First-principles data

formula; symmetry; case; measured; functional; calculated band-gap energy [eV]
trigonal Co2Al3; P-3m1; +2% biaxial strain in the (11-20) plane, other dimensions held; -; r2SCAN; 0.00
PdSe2Br6; P-1; -; -; HSE06+D3; 2.45
orthorhombic MgCu3; Pmmn; -; -; TM; 0.00
orthorhombic Cd3Be2Se5; Imm2; -; -; HSE06; 2.20
M-carbon (C); -; -; C (diamond, Fd-3m): band gap = 5.4 eV (0 K); HSE06@PBE; 4.67
1T-PtS2; P-3m1; +3.38% shear strain between [1-100] and [0001]; unstrained PtS2 (P-3m1): band gap = 0.7 eV (powder, quoted from Hulliger); HSE06+D3; 1.28
LaTlSeTe; P-6m2; -1.6% biaxial strain in the (0001) plane; -; PBE0; 2.44
monoclinic Al2BiO5; C2/c; -; -; PBEsol; 0.00
hexagonal TiSiC2; P6_3mc; -; -; PBEsol; 1.13
rhombohedral Au2SbSe; R-3m; -; -; HSE06; 0.00
AlB2-type ZrB2; P6/mmm; -2% uniaxial strain along [0001]; -; PBEsol; 0.00
monoclinic VSnPtSe6; Cm; spins alternating (001) planes; -; r2SCAN+D3(BJ); 0.00
tetragonal Y2SeO6; I-42m; -; -; r2SCAN; 4.32
Ba2TiSnO6; P4/mmm; P4/mmm order with 33% unlike pairs; -; HSE06; 3.34
orthorhombic ordered FeCo2Si1.5Ge0.5; Pmm2; -; -; PBEsol; 0.00
monoclinic ordered Hf0.25Zr0.25Ti0.5SSe; C2/m; at 4 GPa; -; r2SCAN+SOC; 0.00